First-principles data

Compound; Space group; Case; Method; Result; measured
BaSrO2; R-3m; N on O's site; r2SCAN, against HSE06's band edges; "donor ionization energy 2.67 eV; defect acceptor level above the valence band edge 2.47 eV; depth of the deepest N level 1.53 eV"; -
TaW8Re4Si26; I4/m; -; r2SCAN meta-GGA; ΔE_f -0.30 eV/atom; -
MnCo3B4; Pm; -; r2SCAN meta-GGA; net magnetic moment μ 0.28 μ_B/atom; Co0.75Mn0.25B (alloy, Pnma): saturation moment per atom = 0.2646 μB (VSM)
CuBeP; F-43m; -; HSEsol; cell volume per atom 12.5 Å³ per atom; -
cubic quadruple perovskite CaMn7O12; -; -; r2SCAN meta-GGA; K_0 212 GPa; CaMn7O12 (rhombohedral quadruple perovskite, R-3): bulk modulus = 190 GPa (single crystal, 300 K, high-pressure single-crystal XRD)
Sr15Ag4O24; P2; -; HSE06 hybrid DFT; calculated E_gap 1.45 eV; -
CsSeH; Cmc21; -; HSE06 hybrid DFT; net magnetic moment μ 0.00 μ_B/atom; -
copper selenate; P-1; -; r2SCAN+U+rVV10; K_0 63 GPa; -